[MACE-MPA-0 (machine-learned potential)] Cu4OSe (P-43m): V/N = 17.7 Å³ per atom
[r²SCAN] Au (Fm-3m): V/N = 17.5 Å³ per atom; vs experimental value: volume 16.88 Å³/atom (293 K, diffraction)